Simulation summary

Calculations on monoclinic arsenious oxide with DFT (r2SCAN) yield a V/N of 17.1 Å3/atom. Experiment gives As2O3 (P21/c) a volume of 15.30 Å³/atom (diffraction).

Calculations on the (102) surface of Ba2LaSF5 (space group P4/nmm) with DFT (r2SCAN) yield an E_surf of 0.44 J/m^2.

With DFT (r2SCAN), we obtain for TcMo16Zn6LiO56(010) surface (space group P1) an E_surf of 0.17 J/m^2.

Calculations on AlGaCuRbS4 (space group C2/c) with DFT (r2SCAN) yield a V/N of 22.4 Å3/atom.

Calculations on GeWO4 (space group Pnna) with hybrid DFT (HSE06) yield a calculated direct band gap of 2.27 eV.

With hybrid DFT (HSE06), we obtain for vanadium(II) sulfide (VS) (space group Pmmn) a calculated electronic band gap of 2.19 eV.

Calculations on B8 baria(11-24) surface with DFT (r2SCAN) yield an E_surf of 0.53 J/m^2.

With DFT (PBEsol), we obtain for KPtP (space group Pnma) a shear modulus G of 24 GPa and an E-modulus of 63 GPa.

Calculations on ortho-II YBCO6.5 with DFT (r2SCAN) yield a mass density of 6.28 g cm⁻³, a cohesive energy of the solid of 5.16 eV/atom and a DOS at the Fermi level of 0.26 per eV per atom.

With r2SCAN+U+rVV10, we obtain for zinc dinitrate (Zn(NO3)2) (space group I-42d) a V/N of 13.8 Å3/atom.

With the study of doping limits (r2SCAN, against HSE06's band edges), we obtain for orthorhombic Pr2SiO4Te a p-type Fermi level limit above Ev of -0.08 eV and an n-type doping limit below the conduction band minimum of 0.43 eV.

With DFT (r2SCAN), we obtain for ScLaSi2B2O10 (space group Pc) a V/N of 10.6 Å3/atom.